Relaxed structures from a DFT study of Ag on Ge's site in GeSi (F-43m)

They can include metastable forms and reference structures, such as a clean host or a free molecule. Learned potentials proposed many of the starting structures, and made any amorphous part.

A periodic cell (AgGe26Si27, charge +1), relaxed in DD-RSH-CAM:
54
Lattice="-8.3202 0 8.3202 0 8.3202 8.3202 -8.3202 8.3202 0" pbc="T T T"
Ge -2.793 0.093 2.79
Ge -2.753 5.486 2.757
Ge -8.303 5.585 2.779
Ge -8.291 11.061 2.773
Ge -5.452 8.268 2.868
Si -4.162 4.147 4.159
Si -6.914 6.923 4.205
Si -9.685 9.724 4.197
Ge -5.533 0.094 5.524
Ge -2.848 8.279 5.471
Ge -5.562 5.487 5.569
Ge -11.086 5.556 5.554
Ge -8.312 8.312 5.567
Ge -11.082 11.116 5.56
Ge -5.554 11.105 5.56
Si -6.96 4.097 6.943
Si -9.693 6.927 6.949
Si -4.2 6.93 6.915
Si -6.94 9.721 6.941
Si -9.698 12.505 6.941
Si -12.448 9.721 6.956
Ag -8.314 0.164 8.327
Ge -8.321 5.508 8.318
Ge -13.869 5.589 8.338
Ge -2.767 5.596 8.298
Ge -11.075 8.312 8.329
Ge -5.566 8.313 8.314
Ge -13.878 11.055 8.343
Ge -8.318 11.113 8.322
Si -9.691 4.098 9.684
Si -12.438 6.923 9.724
Si -6.952 6.927 9.69
Si -9.7 9.722 9.699
Si -4.189 9.729 9.675
Si -12.479 12.486 9.717
Si -6.941 12.509 9.701
Si -9.744 15.262 9.768
Si -15.123 9.596 9.854
Ge -5.556 5.559 11.084
Ge -8.327 8.314 11.075
Ge -11.082 11.105 11.085
Ge -5.559 11.113 11.078
Si -9.726 6.929 12.438
Si -6.964 9.733 12.447
Si -12.473 9.747 12.488
Si -15.243 12.489 12.486
Si -9.713 12.495 12.472
Si -12.48 15.236 12.481
Ge -8.341 5.591 13.866
Ge -8.372 11.065 13.862
Si -9.815 9.606 15.129
Si -12.483 12.491 15.249
Si -15.202 15.262 15.205
Ge -11.088 11.06 16.596

A periodic cell (AgGe26Si27, charge -2, net moment 1 μB), relaxed in DD-RSH-CAM:
54
Lattice="-8.3202 0 8.3202 0 8.3202 8.3202 -8.3202 8.3202 0" pbc="T T T"
Si -6.927 6.95 4.127
Si -9.697 9.723 4.137
Si -4.162 4.178 4.158
Ge -2.781 2.761 5.542
Ge -8.319 8.318 5.535
Ge -5.554 5.564 5.551
Si -6.928 4.146 6.929
Si -9.707 6.937 6.933
Si -4.128 6.949 6.925
Si -12.506 9.721 6.945
Si -6.925 9.713 6.926
Si -9.714 12.484 6.926
Ag -8.315 0.015 8.326
Ge -8.32 5.532 8.321
Ge -11.106 8.317 8.322
Ge -5.533 8.317 8.319
Ge -8.32 11.091 8.32
Ge -11.086 13.861 8.337
Ge -13.875 11.095 8.371
Si -9.713 4.145 9.712
Si -6.931 6.936 9.708
Si -12.516 6.951 9.713
Si -15.282 9.703 9.687
Si -9.714 9.713 9.715
Si -4.134 9.721 9.696
Si -12.478 12.483 9.695
Si -6.929 12.49 9.711
Si -9.667 15.215 9.671
Ge -11.09 5.565 11.085
Ge -8.32 8.317 11.106
Ge -13.89 8.385 11.072
Ge -16.592 11.098 11.089
Ge -11.106 11.093 11.113
Ge -5.543 11.083 11.094
Ge -13.86 13.858 11.099
Ge -8.34 13.861 11.09
Ge -11.059 16.619 11.062
Si -9.715 6.948 12.509
Si -12.477 9.671 12.483
Si -6.943 9.722 12.503
Si -15.265 12.484 12.481
Si -9.688 12.48 12.485
Si -12.478 15.269 12.483
Ge -11.069 8.382 13.89
Ge -13.848 11.093 13.853
Ge -8.367 11.09 13.879
Ge -16.625 13.858 13.869
Ge -11.095 13.854 13.866
Ge -13.901 16.619 13.899
Si -9.672 9.691 15.281
Si -12.476 12.481 15.273
Si -15.298 15.215 15.286
Ge -11.079 11.088 16.59
Ge -13.875 13.864 16.618

A periodic cell (AgGe26Si27, charge -3), relaxed in DD-RSH-CAM:
54
Lattice="-8.3202 0 8.3202 0 8.3202 8.3202 -8.3202 8.3202 0" pbc="T T T"
Si -6.941 6.946 4.12
Si -9.716 9.722 4.143
Si -4.161 4.183 4.157
Ge -5.555 5.571 5.549
Ge -8.324 8.321 5.535
Ge -11.081 11.113 5.557
Si -6.924 4.139 6.923
Si -9.707 6.929 6.93
Si -4.125 6.942 6.937
Si -12.495 9.723 6.924
Si -6.928 9.715 6.93
Si -9.699 12.533 6.942
Ge -8.319 5.522 8.321
Ge -11.102 8.319 8.315
Ge -5.535 8.318 8.325
Ge -8.321 11.105 8.32
Ag -8.32 16.601 8.33
Ge -13.878 11.071 8.366
Ge -11.083 13.877 8.382
Si -9.715 4.138 9.716
Si -12.517 6.947 9.699
Si -6.931 6.929 9.71
Si -15.305 9.674 9.654
Si -9.71 9.714 9.712
Si -4.143 9.722 9.715
Si -12.486 12.468 9.683
Si -6.943 12.536 9.695
Si -9.71 15.299 9.705
Ge -11.089 5.571 11.085
Ge -8.315 8.318 11.106
Ge -13.897 8.38 11.063
Ge -16.593 11.069 11.081
Ge -11.104 11.09 11.114
Ge -5.561 11.114 11.078
Ge -13.864 13.837 11.097
Ge -8.382 13.884 11.076
Ge -11.107 16.598 11.108
Si -9.702 6.942 12.516
Si -12.476 9.663 12.483
Si -6.923 9.723 12.496
Si -15.28 12.47 12.474
Si -9.671 12.469 12.49
Si -12.481 15.251 12.485
Ge -11.061 8.376 13.899
Ge -13.847 11.09 13.852
Ge -8.366 11.063 13.885
Ge -11.093 13.833 13.867
Ge -16.579 13.88 13.881
Ge -13.858 16.599 13.858
Si -9.646 9.66 15.314
Si -12.47 12.467 15.286
Si -15.262 15.303 15.258
Ge -11.075 11.064 16.593
Ge -13.882 13.884 16.576

A periodic cell (AgGe26Si27, net moment 1 μB), relaxed in DD-RSH-CAM:
54
Lattice="-8.3202 0 8.3202 0 8.3202 8.3202 -8.3202 8.3202 0" pbc="T T T"
Ge -5.556 5.542 0.017
Ge -2.754 0.037 2.739
Ge -8.304 5.533 2.78
Ge -2.774 5.518 2.757
Ge -5.527 8.312 2.8
Si -4.167 4.15 4.155
Si -6.929 6.93 4.171
Si -9.693 9.709 4.161
Ge -2.787 2.754 5.539
Ge -0.034 5.546 5.536
Ge -5.588 0.038 5.565
Ge -5.561 5.517 5.553
Ge -8.326 8.306 5.552
Si -6.961 4.125 6.925
Si -9.713 6.919 6.931
Si -4.173 6.937 6.909
Si -6.935 9.709 6.921
Si -9.719 12.459 6.923
Si -12.487 9.706 6.95
Ag -8.338 0.064 8.315
Ge -8.329 5.522 8.313
Ge -2.777 5.55 8.291
Ge -11.095 8.305 8.317
Ge -5.561 8.305 8.306
Ge -13.89 11.077 8.334
Ge -8.331 11.077 8.313
Si -9.716 4.125 9.684
Si -12.479 6.932 9.712
Si -6.95 6.926 9.693
Si -9.725 9.708 9.706
Si -4.171 9.71 9.671
Si -12.492 12.475 9.701
Si -6.939 12.456 9.704
Si -9.695 15.177 9.719
Si -15.21 9.654 9.769
Ge -5.561 5.543 11.082
Ge -8.338 8.306 11.08
Ge -16.628 11.083 11.082
Ge -11.11 11.094 11.094
Ge -5.548 11.074 11.091
Si -9.736 6.936 12.464
Si -12.491 9.698 12.474
Si -6.972 9.714 12.466
Si -15.262 12.477 12.475
Si -9.718 12.482 12.47
Si -12.494 15.244 12.471
Ge -11.125 8.334 13.835
Ge -13.869 11.095 13.855
Ge -8.377 11.084 13.852
Ge -11.108 13.863 13.859
Si -9.753 9.667 15.191
Si -12.493 12.481 15.249
Si -15.262 15.182 15.253
Ge -11.101 11.078 16.587

A periodic cell (AgGe26Si27, charge -1, net moment 2 μB), relaxed in DD-RSH-CAM:
54
Lattice="-8.3202 0 8.3202 0 8.3202 8.3202 -8.3202 8.3202 0" pbc="T T T"
Ge -2.779 0.022 2.78
Ge -8.333 5.564 2.773
Si -4.161 4.167 4.159
Si -6.925 6.936 4.161
Si -9.697 9.724 4.165
Ge -5.542 0.023 5.54
Ge -5.559 5.53 5.561
Ge -8.318 8.314 5.55
Ge -11.085 11.106 5.555
Si -6.943 4.12 6.933
Si -9.702 6.926 6.938
Si -4.159 6.939 6.923
Si -12.476 9.723 6.944
Si -6.933 9.718 6.934
Si -9.702 12.511 6.938
Ag -8.322 0.057 8.32
Ge -8.32 5.516 8.32
Ge -13.872 5.566 8.307
Ge -2.764 5.572 8.332
Ge -11.09 8.314 8.323
Ge -5.547 8.315 8.32
Ge -8.319 11.105 8.321
Ge -13.877 11.068 8.356
Si -9.706 4.119 9.698
Si -12.48 6.936 9.716
Si -6.938 6.928 9.701
Si -9.706 9.718 9.707
Si -4.159 9.727 9.692
Si -12.479 12.483 9.697
Si -6.937 12.512 9.704
Si -9.713 15.264 9.734
Si -15.209 9.646 9.758
Ge -11.079 5.53 11.081
Ge -13.836 8.327 11.125
Ge -8.32 8.315 11.092
Ge -16.602 11.07 11.087
Ge -11.095 11.1 11.099
Ge -5.555 11.103 11.084
Ge -13.867 13.858 11.093
Si -9.717 6.94 12.48
Si -12.478 9.709 12.483
Si -6.948 9.729 12.478
Si -15.264 12.484 12.482
Si -9.693 12.486 12.479
Si -12.48 15.254 12.481
Ge -11.117 8.336 13.844
Ge -8.308 5.571 13.873
Ge -13.862 11.099 13.865
Ge -8.373 11.071 13.871
Ge -11.094 13.855 13.868
Si -9.74 9.653 15.212
Si -15.233 15.264 15.242
Si -12.481 12.485 15.268
Ge -11.085 11.069 16.588

A periodic cell (AgGe26Si27, charge -1), relaxed in DD-RSH-CAM:
54
Lattice="-8.3202 0 8.3202 0 8.3202 8.3202 -8.3202 8.3202 0" pbc="T T T"
Ge -5.547 5.531 0.015
Ge -2.69 0.006 2.695
Ge -5.527 2.739 2.788
Ge -8.299 5.523 2.788
Si -6.914 6.955 4.14
Si -9.679 9.716 4.14
Si -4.161 4.17 4.16
Ge -2.797 2.734 5.529
Ge -0.025 5.52 5.531
Ge -11.095 5.563 5.547
Ge -8.311 8.316 5.54
Ge -5.631 0.005 5.624
Ge -5.548 5.555 5.551
Si -6.931 4.152 6.934
Si -9.703 6.946 6.939
Si -4.135 6.955 6.914
Si -6.924 9.715 6.926
Si -9.728 12.444 6.912
Si -12.509 9.712 6.963
Ag -8.314 0.046 8.324
Ge -8.318 5.542 8.322
Ge -2.773 5.529 8.3
Ge -11.103 8.316 8.33
Ge -5.536 8.316 8.311
Ge -8.32 11.088 8.32
Ge -13.87 11.112 8.371
Si -9.627 15.132 9.646
Si -9.708 4.153 9.707
Si -6.935 6.947 9.704
Si -12.51 6.956 9.723
Si -15.27 9.716 9.712
Si -9.715 9.715 9.714
Si -4.135 9.713 9.679
Si -12.48 12.495 9.709
Si -6.915 12.451 9.724
Ge -11.097 5.555 11.085
Ge -5.54 5.567 11.097
Ge -8.329 8.316 11.101
Ge -13.88 8.389 11.085
Ge -16.594 11.12 11.099
Ge -11.103 11.101 11.108
Si -9.729 6.952 12.496
Si -12.478 9.688 12.483
Si -6.96 9.718 12.499
Si -15.247 12.495 12.479
Si -9.706 12.492 12.487
Si -12.477 15.279 12.483
Ge -11.078 8.386 13.877
Ge -13.851 11.102 13.859
Ge -8.364 11.112 13.868
Si -9.687 9.708 15.256
Si -12.474 12.493 15.258
Si -15.337 15.131 15.312
Ge -11.085 11.105 16.593
